Simulation summary

Fe₃Co₄Ga (P4/mmm) | optB88-vdW (remark: doubtful: it includes the strain energy of another functional's geometry) | formation energy from the elements -0.11 eV atom⁻¹
SrLi2GeS2Se2 (C2), +2% biaxial strain in the (001) plane, other dimensions held | DFT (PBEsol) | E_strain 5.336 meV per atom | average in-plane stress (σxx + σyy)/2 (tensile > 0) 1.860 GPa
BC8 silicon, applied [001]–[110] shear of +3.6% | HSE12s | E_strain 5.582 meV per atom | shear stress τ 2.772 GPa
MgAs2O6 (P-31m) | QSGW | calculated bandgap energy 7.10 eV
SrCaAu₂Zn (Imm2) | HSE06 hybrid DFT | density of electronic states g(E) within roughly 0.2 eV on either side of the Fermi level 0.372 states/eV per atom
NaRhSSe (R3m) | DFT-LDA | conduction-band effective mass 0.30 m_0
YPt₂Si₂ (I4/mmm) | HSE06 hybrid DFT | calculated bandgap energy 0.00 eV [experiment: YPt2Si2 (P4/nmm): band gap 0 eV (a metal, no gap)]
TiVS₄ (P2/m) | DFT-LDA | total magnetic moment per atom 0.07 μB/atom